[HSE06 hybrid DFT] CsPbClBr2 (space group P4/mmm, No. 123), 2 GPa: computed band-gap energy = 2.2 eV [experimental value: CsPbClBr2 (alloy, Pnma) at ambient pressure: band gap 2.59 eV]